Computed values

At the r2SCAN level, KCuVN2 in P-4m2 shows a mean density of states in a window of roughly ±0.2 eV centred on E_F of 0.252 states/eV per atom, a DOS spin polarization near E_F of 96.21 % and a largest atomic spin magnetic moment of 1.106 μ_B.
According to LDA, HfTi4CN4 in Imm2, orthorhombic has a mean density of states in a window of roughly ±0.2 eV centred on E_F of 0.359 states/eV per atom.
According to LDA, Cd4As2Se in P-6m2 has a mean density of states in a window of roughly ±0.2 eV centred on E_F of 0.084 states/eV per atom.
At the r2SCAN level, lithium zinc antimonide in P4/nmm, tetragonal ((100) in-plane biaxial strain of +0.5%) (remark: doubtful) shows a mean density of states in a window of roughly ±0.2 eV centred on E_F of 0.044 states/eV per atom.
According to PBE+rVV10L, HfZrTi2Si4 in Pmmm, orthorhombic has a mean density of states in a window of roughly ±0.2 eV centred on E_F of 0.546 states/eV per atom.
According to PBE, LaIrSi3 in I4mm, tetragonal has a mean density of states in a window of roughly ±0.2 eV centred on E_F of 0.313 states/eV per atom.
According to r²SCAN+rVV10, Nb2TiO6 in P-3m1, trigonal has a mean density of states in a window of roughly ±0.2 eV centred on E_F of 0.928 states/eV per atom, a DOS spin polarization near E_F of 6.88 % and a largest atomic spin magnetic moment of 0.652 μ_B.
At the WC level, 3R-AgNiO2 in R-3m shows a mean density of states in a window of roughly ±0.2 eV centred on E_F of 0.548 states/eV per atom, a ⟨v_F⟩ of 2.372 10⁵ m/s, a DOS spin polarization near E_F of 67.35 % and a largest atomic spin magnetic moment of 0.668 μ_B. In experiments on AgNiO2 (2H hexagonal, charge-ordered sqrt3 x sqrt3 cell, P6322), the ordered moment is 1.522 μB (for Ni, 4 K, neutron powder diffraction).
At the LAK level, VWC2 in Pmm2 (on the lattice of TaWC2) shows a mean density of states in a window of roughly ±0.2 eV centred on E_F of 0.840 states/eV per atom and a ⟨v_F⟩ of 2.471 10⁵ m/s.
At the LDA level, HgTl2C2 in P-3m1, trigonal shows a mean density of states in a window of roughly ±0.2 eV centred on E_F of 0.540 states/eV per atom.
According to PBEsol, Y2PdInSn4 in P4/mmm, tetragonal (under uniaxial strain of -3% in the [110] direction) has a mean density of states in a window of roughly ±0.2 eV centred on E_F of 0.478 states/eV per atom, an E(ε) − E(0) of 5.553 meV per atom and a uniaxial stress (+ tensile, − compressive) of -2.783 GPa.
According to LDA, hcp Cd in P63/mmc (+2% biaxial strain in the (0001) plane) has a mean density of states in a window of roughly ±0.2 eV centred on E_F of 0.246 states/eV per atom and an average of the two in-plane principal stresses (tension taken as positive) of 3.241 GPa.
At the LDA (VWN) level, YIn3 in Pm-3m, cubic (at the lattice parameters of YTl3) shows a mean density of states in a window of roughly ±0.2 eV centred on E_F of 0.459 states/eV per atom.
At the PBE level, L12 NbRu3 shows a mean density of states in a window of roughly ±0.2 eV centred on E_F of 1.085 states/eV per atom and a ⟨v_F⟩ of 5.006 10⁵ m/s.
At the PBE+D3(BJ) level, K2PbCuCl6 in Fm-3m (remark: doubtful) shows a mean density of states in a window of roughly ±0.2 eV centred on E_F of 0.186 states/eV per atom.
At the PBEsol level, Fe2IrGa in Fm-3m (on the lattice of Fe2CoGa) shows a mean density of states in a window of roughly ±0.2 eV centred on E_F of 1.064 states/eV per atom, a ⟨v_F⟩ of 2.372 10⁵ m/s, a DOS spin polarization near E_F of -33.65 % and a largest atomic spin magnetic moment of 1.737 μ_B.
According to PBEsol, NiAl2 in P21/m, monoclinic has a mean density of states in a window of roughly ±0.2 eV centred on E_F of 0.454 states/eV per atom.
At the LDA level, mercurous chloride in Fm-3m, cubic shows a mean density of states in a window of roughly ±0.2 eV centred on E_F of 0.576 states/eV per atom and a ⟨v_F⟩ of 5.999 10⁵ m/s.
At the PBEsol+D3(BJ) level, romarchite (tin monoxide) shows a mean density of states in a window of roughly ±0.2 eV centred on E_F of 0.082 states/eV per atom.
At the PBE level, La6PbSn in P4/mmm, tetragonal shows a mean density of states in a window of roughly ±0.2 eV centred on E_F of 1.405 states/eV per atom.
At the r2SCAN level, CoAu2InSb in P3m1, trigonal shows a mean density of states in a window of roughly ±0.2 eV centred on E_F of 0.633 states/eV per atom, a DOS spin polarization near E_F of -47.52 % and a largest atomic spin magnetic moment of 2.046 μ_B.
According to PBEsol, Sc4IrPtGa2 in R-3m, rhombohedral ((0001) in-plane biaxial strain of +1.6%) has a mean density of states in a window of roughly ±0.2 eV centred on E_F of 0.497 states/eV per atom, an E(ε) − E(0) of 5.672 meV per atom and an average of the two in-plane principal stresses (tension taken as positive) of 3.440 GPa.
At the PBEsol level, La2HgPbSi2 in Imm2 shows a mean density of states in a window of roughly ±0.2 eV centred on E_F of 0.383 states/eV per atom.
According to WC, PdNiGe2 in Pmc21, orthorhombic ((001) in-plane biaxial strain of -1.5%) has a mean density of states in a window of roughly ±0.2 eV centred on E_F of 0.308 states/eV per atom.